{"compound": "Cs2ZnBrCl3", "space_group": "Pnma", "method": "an optimally tuned hybrid with spin-orbit coupling", "theoretical band gap [eV]": 8.05}
{"compound": "HgO", "space_group": "I41/acd", "method": "HSE", "theoretical band gap [eV]": 2.76, "measured": "HgO (Pnma): band gap 2.2 eV (at an unstated temperature)"}